pyrite-type PdSb2: calculated and measured properties

Superconducting temperature. Calculations give 0 K with isotropic Eliashberg theory in r²SCAN, 0 K with anisotropic Eliashberg theory in PBEsol, 0 K with anisotropic Eliashberg theory in r²SCAN, 0 K with r2SCAN, 0 K with isotropic Eliashberg theory in PBEsol and 0 K with PBEsol + SOC. In the lab it is 1.25 K.

Density. Calculations give 8.48 g/cm³ with r²SCAN+rVV10, 8.37 g/cm³ with r2SCAN, 8.224 g/cm³ with PBE, 8.616 g/cm³ with PBEsol and 8.802 g/cm³ with LDA. In the lab it is 8.625 g/cm³ (pyrite, 298 K).

Volume. Calculations give 23.62 Å³/atom with MACE-MPA-0 (machine-learned potential), 23.25 Å³/atom with PET-MAD-S 1.6 (machine-learned potential), 23.68 Å³/atom with SevenNet-0 (machine-learned potential), 23.55 Å³/atom with PBE, 23.75 Å³/atom with optB88-vdW, 23.63 Å³/atom with PET-OMat-S (machine-learned potential), 22.84 Å³/atom with r²SCAN+rVV10, 23.62 Å³/atom with SevenNet-l3i5 (machine-learned potential), 22.48 Å³/atom with PBEsol, 22.01 Å³/atom with LDA, 23.15 Å³/atom with r2SCAN, 23.61 Å³/atom with CHGNet 0.3.0 (machine-learned potential) and 22.53 Å³/atom with PET-OMAD-S (machine-learned potential). In the lab it is 22.45 Å³/atom (diffraction) and 22.51 Å³/atom (diffraction).

Band gap. Calculations give 0.00 eV with PBEsol, 0.00 eV with PBE, 0.00 eV with LDA, 0.00 eV with HSE06, 0.00 eV with vdW-DF-C09, 0.00 eV with WC, 0.00 eV with r²SCAN+rVV10, 0.00 eV with PW91, 0.00 eV with rSCAN, 0.00 eV with rev-vdW-DF2, 0.00 eV with LDA (VWN), 0.00 eV with optB88-vdW, 0.00 eV with r2SCAN and 0.00 eV with AM05. Experiment gives 0 eV (a metal, no gap).

Resistivity at 300 K. Calculations give 37 μΩ cm with PBEsol + SOC and 35 μΩ cm with r2SCAN. Measurements give 75.9 μΩ cm (pyrite-type cubic, single crystal, 300 K, four-probe resistivity).

Lattice constant a. Calculations give 6.562 Å with PBE, 6.416 Å with LDA and 6.461 Å with PBEsol. Measurements give 6.45 Å (C2 (pyrite type), diffraction), 6.44 Å (C2 (pyrite type)), 6.439 Å (pyrite) and 6.452 Å (pyrite type).